Q: What does DFT (PBE) give for the (110) surface of HfCd (space group P4/nmm) (6.4 Å film)?
A: The theoretical bandgap is 0.00 eV.

Task: estimate the DFT (r2SCAN) result for GeSi2 (space group P3m1).
Answer: atomic volume 20.9 A^3/atom

Q: What does PBE+D3(BJ) give for a sheet of Ge2CO2 (space group I-4m2) (2 layers)?
A: The theoretical min. direct gap is 1.579 eV.

Q: What does PBE+D3(BJ) give for a 2D sheet of FeCoO4 (space group P2/m) (thickness of 2 layers)?
A: The mean nearest-neighbour (NN) spacing is 1.876 Å, the vertical distance between the top and bottom atoms is 6.523 Å and the average interlayer spacing is 4.584 Å.

Q: What does DFT (PBEsol) give for Ge substituting for As in Hg2AsI (space group R3m) (1 in 7)?
A: The electronic DOS in a window of about ±0.4 eV centered on the Fermi energy is 0.116 states/eV per atom.

Q: What does DFT (PBEsol) give for a Hf-for-Ti substitution (Hf_Ti) (site 1 of 3) in NbTi3Si4 (space group Pmmm) (8.33% Hf-doped, at a (001) biaxial strain of +1% (ordered structure's axes))?
A: The unit-cell parameter a is 3.584 Å, the b lattice parameter is 4.355 Å, the c-axis lattice parameter is 7.554 Å, the ⟨dNN⟩ (dopant site, 12-fold coordination) is 2.821 Å and the atomic volume change ΔΩ/Ω0 is 0.660 %.

Task: estimate the DFT (PBE) result for Hf2TiCN2 (space group I4/mmm).
Answer: electronic DOS in a window of about ±0.4 eV centered on the Fermi energy 0.266 states/eV per atom

Task: estimate the BKS (force field) result for the (110) face of silica (space group I-4) (12.3 Å thick film) (remark: doubtful).
Answer: surface energy σ 2.47 J m⁻²
In experiments on SiO2 (phase not stated), the mean surface energy is 0.287 J/m² (surface free energy in vacuo).

Q: What does LAK give for Cd6SeSTe4 (space group Cm)?
A: The electron effective mass is 0.11 mₑ.

Task: estimate the AM05 result for In5GaSbAs5 (space group Cm).
Answer: theoretical bandgap 0.00 eV

Q: What does hybrid DFT (HSE06) give for a neutral Ti-site vacancy (V_Ti) (site 2 of 2) in Ti2N2ClBr (space group R3m) (24 atoms per supercell)?
A: The theoretical E_gap (HOMO-LUMO) is 0.342 eV, the total spin magnetic moment of the cell is 4 μ_B and the maximum local spin moment is 0.537 μ_B.

Q: What does DFT (PBE) give for the (001) face of rocksalt tin monophosphide (space group Fm-3m) (11.2 Å thick film) (remark: doubtful)?
A: The surface energy σ is 0.43 J m⁻².

Task: estimate the DFT (PBEsol) result for a slab cut parallel to the (10-10) plane of gallium nitride (approximately 14 Å thick, with Al on the outermost Ga sites).
Answer: mean nearest-neighbour (NN) spacing 1.889 Å, vertical distance between the top and bottom atoms 11.80 Å and distance from a substituted site to the nearest host atom in the film 1.775 Å

Task: estimate the DFT (PBE) result for the (0001) face of Mg3Au (space group P-3c1) (4.3 Å thick film).
Answer: E_vac − EF 3.24 eV

Q: What does hybrid DFT (HSE06) give for a 2D sheet of ZrSnS2Se2 (space group Pm) (thickness of 2 layers) (remark: doubtful: so small a gap may close between the k-points)?
A: The theoretical bandgap is 0.10 eV.

Task: estimate the DFT (PBE) result for vacancy-ordered double perovskite Rb2TiCl6 (space group Fm-3m).
Answer: atomic volume 29.7 A^3/atom
Measurements on it find a volume of 27.13 Å³/atom (diffraction).

Task: estimate the DFT (PBE) result for a neutral O-site vacancy (V_O) (site 2 of 3) in Mg4ZnO5 (space group R-3m) (supercell size: 40 atoms, reference: pure elements).
Answer: formation energy 6.65 eV

Task: estimate the PBE+D3(BJ) result for a sheet of WS2 (space group P63/mmc) (2 layers).
Answer: VBM depth below vacuum 5.26 eV
Experiment gives WS2 (R3m) an ionisation energy of 5.74 eV (film, 1 layer).

Q: What does MACE-MPA-0+D3(BJ) (machine-learned potential) give for Hf2TiGeO8 (space group P1)?
A: The formation energy from the elements is -3.15 eV/atom.

Q: What does DFT (r2SCAN) give for a neutral Ga-on-Y antisite defect (Ga_Y) in YIn2GaN4 (space group Cm) (supercell size: 32 atoms, reference: pure elements)?
A: The formation energy is 2.20 eV.

Q: What does DFT (r2SCAN) give for an Al-for-Ge substitution (Al_Ge) (site 1 of 3) in Ge3Sn3N8 (space group Pm) (1 in every 6 substituted) (remark: doubtful: the cell isn't fully relaxed)?
A: The total spin magnetic moment of the cell is 0.632 μ_B and the maximum local spin moment is 0.288 μ_B.

Q: What does DFT (r2SCAN) give for PdZnAl4 (space group I422)?
A: The electronic DOS in a window of about ±0.2 eV centered on the Fermi energy is 0.342 states/eV per atom.

Task: estimate the DFT (PBEsol) result for a neutral In-on-Ca antisite defect (In_Ca) (12-fold site) in CaIn (space group I4/mmm) (32 atoms per supercell).
Answer: electronic DOS in a window of about ±0.4 eV centered on the Fermi energy 0.481 states/eV per atom

Q: What does DFT (PBEsol) give for Sn3Si5 (space group Cm)?
A: The theoretical bandgap is 0.00 eV.

Q: What does HSE06+D3(BJ) give for β-gallium selenide?
A: The theoretical min. direct gap is 1.718 eV.
As measured, it has a smallest direct gap of 1.97 eV (powder, diffuse reflectance).

Task: estimate the DFT (PBE) result for Ga3PAs2 (space group Imm2) (remark: doubtful: it includes the strain energy of another functional's geometry).
Answer: formation energy from the elements -0.35 eV/atom

Task: estimate the DFT (r2SCAN) result for Hf substituting for Nb (site 1 of 2) in TiNb2N3 (space group Cmcm) (12.5% Hf).
Answer: electronic DOS in a window of about ±0.4 eV centered on the Fermi energy 0.380 states/eV per atom

Task: estimate the MEAM (force field) result for the (001) face of alpha-chromium (4.2 Å thick film).
Answer: surface energy σ 2.39 J m⁻²
As measured, Cr (Im-3m) has a mean surface energy of 2.3 J/m² (solid-vapor, at the melting point).

Q: What does DFT (r2SCAN) give for Nb2CSn MAX phase?
A: The unit-cell parameter a is 3.263 Å and the c-axis lattice parameter is 13.79 Å.
When it is measured, a = 3.245, c = 13.77 Å (hexagonal H-phase (Cr2AlC type, MAX phase), ceramic, powder X-ray diffraction).

Q: What does PET-OMat-S+D3(BJ) (machine-learned potential) give for the (010) face of SrSiN2 (space group P21/c) (3.6 Å thick film)?
A: The surface energy σ is 1.64 J m⁻².

Q: What does PET-OMAD-S (machine-learned potential) give for In4GaAs4Sb (space group R3m)?
A: The elastic stiffness constant C44 is 22.48 GPa, the Poisson's ratio (Hill) is 0.287, the empirical Vickers hardness estimate is 3.936 GPa, the vL (polycrystal) is 3.958 km s⁻¹, the speed of sound (shear waves, polycrystal) is 2.162 km s⁻¹ and the elastic Debye temperature θD is 235.6 K.

Task: estimate the DFT-LDA result for a neutral Ca-site vacancy (V_Ca) in Na4CaCS (space group P-6m2) (supercell size: 28 atoms, reference: pure elements) (remark: doubtful: it includes the strain energy of another functional's geometry).
Answer: formation energy 1.13 eV